Computed values

[DFT-PBEsol] nickel: near-Fermi-level density of states (DOS, window half-width ≈ 0.4 eV) = 1.523 states/eV per atom, spin polarisation in the vicinity of the Fermi level = -65.80 %, largest local magnetic moment (spin contribution) = 0.635 μB, direction-averaged ωp = 7.220 eV, directionally averaged resistivity–mean free path product = 3.910 10⁻¹⁶ Ω m² [expt.: ordered moment = 0.6 μB (fcc, for Ni, 0 K, neutron diffraction), plasma energy = 4.88 eV (Drude fit by eye to infrared optical constants); Ni (Fm-3m): product of resistivity and mean free path = 18.3 10⁻¹⁶ Ω m² (film, 295 K, by Fuchs' model, Fuchs-Sondheimer fit of resistivity against thickness)]